DFT results

r2SCAN gives GaAlP2 (P3m1) (-1% uniaxial strain along [11-20]) a static permittivity of 10.
PBE predicts that a sheet of InGaS2 (+0.5% uniaxial strain along a shortest lattice vector) has an electron affinity of 4.5 eV.
PBE gives ScYN2 (P2/m) a volume of 13 Å³/atom.
r2SCAN gives SrSbP (P4/nmm) (+2.4% biaxial strain parallel to (001)) (remark: doubtful: the k-mesh, or the interpolation on it, may be too coarse) a density of states within about 0.2 eV of the Fermi level of 0.107 states/eV per atom.
LDA gives PtSiCSn (R3m) (P = 4 GPa) a volume of 14 Å³/atom.
PBE gives NiAgPt2Si4 (Pm) a density of states within about 0.2 eV of the Fermi level of 0.366 states/eV per atom.
Measurements on InAs (F-43m) find a shear modulus of 28 GPa and a Young's modulus of 74 GPa. PBE gives InAs a shear modulus (Hill average) of 25.18 GPa, a Young's modulus (Hill average) of 64.38 GPa and an energy relative to the wurtzite structure of -8.96 meV/atom.
PBEsol predicts that Ba2La2CuO6 (I4/mmm) has a volume of 17 Å³/atom.
PBEsol predicts that BC2N (P2221) (uniaxially strained by +2% along [001]) has a static permittivity of 7.
Measurements on Ag (P63/mmc) find a volume of 18.04 Å³/atom (diffraction). PBE predicts that 4H hexagonal Ag has a volume of 18 Å³/atom.
rev-vdW-DF2 gives GaB5N3P3 (P3m1) (P = 4.5 GPa) a density of states within about 0.4 eV of the Fermi level of 0.102 states/eV per atom.
PET-MAD-S 1.6 (machine-learned potential) gives InMgRbP2 (P-4m2) a shear modulus (Hill average) of 11.35 GPa, a Young's modulus (Hill average) of 30.15 GPa, an elastic constant C11 of 65.80 GPa, an elastic constant C12 of 12.67 GPa, an elastic constant C13 of 14.20 GPa and an elastic constant C33 of 50.90 GPa.
PET-OMat-S (machine-learned potential) gives ZnCoSiO4 (Imma) (+1% biaxial strain parallel to (100)) an energy relative to the unstrained cell of 2.110 meV/atom and a mean in-plane stress, positive in tension of 3.254 GPa.
r2SCAN gives Sn4ZnMgO10 (Amm2) (remark: doubtful) a hole mass (harmonic mean over directions) of 1.575 m_e.
PBE predicts that Sn2SSe (R-3m) has an energy of formation of -0.4 eV/atom.
PBE gives Zr2TiHfO8 (I-42m) an energy of formation of -3.4 eV/atom.